DFT results

Calculations on ZnTlY3P4 (space group P-43m) ([111] axis strained uniaxially by +0.8%) with SevenNet-0 (machine-learned potential) yield an E(ε) − E(0) of 0.064 meV/atom and a uniaxial normal stress (compression negative) of 0.104 GPa.
With LDA, we obtain for hexagonal mercury monoxide an electron band mass of 1.69 mₑ.
Calculations on cesium triiodogermanate (space group R3m) ((11-20) biaxial strain, ε_∥ = +1%, ε_⊥ = 0) with PBEsol (remark: without LO-TO splitting) yield a top zone-centre optical mode of 134 cm^-1.
Calculations on α-caesium chloride (space group Pm-3m) (at a pressure of 2 GPa) with PBEsol yield a cell volume per atom of 31 Å³/atom. In experiments on CsCl (Pm-3m) at ambient pressure, the volume is 34.84 Å³/atom (diffraction).
Calculations on a sheet of BiSbI6 (both in-plane lattice constants changed by -0.8%) with HSE06 yield an electron affinity (EA) of 3.7 eV.
With PBE, we obtain for AlTaO4 (space group P-4m2) (on the lattice of ScTaO4) a calculated smallest valence-to-conduction band gap at the same k-point of 2.635 eV.
With r2SCAN, we obtain for TiSiC2 (space group P63mc) ((0001)-plane biaxial strain: -2%) a directional harmonic mean hole mass ⟨1/m_h*⟩⁻¹ of 0.482 mₑ.
With PBE+D3(BJ), we obtain for ordered AlTe0.5Se0.5 (space group R3m) (remark: without LO-TO splitting) a top zone-centre optical mode of 447 cm^-1.
Calculations on a sheet of Bi5SbSeTe8 (uniaxially strained by -0.75% along a shortest lattice vector) with LDA yield a VBM depth below vacuum of 5.4 eV.
With HSEsol, we obtain for BaSrTi2O6 (space group Amm2) (on the lattice of BaSrZr2O6) a calculated smallest valence-to-conduction band gap at the same k-point of 4.252 eV. Experiment gives BaSrTi2O6 (alloy, Pm-3m) a smallest direct gap of 3.96 eV (film, optical transmittance).
With PET-OMat-S (machine-learned potential), we obtain for PbCd2GeAs4 (space group I-4) a bulk elastic modulus of 45 GPa.
With PBE+D3(BJ), we obtain for CuCs2SbF6 (space group P4/mmm) (at a pressure of 2.5 GPa) a cell volume per atom of 18 Å³/atom.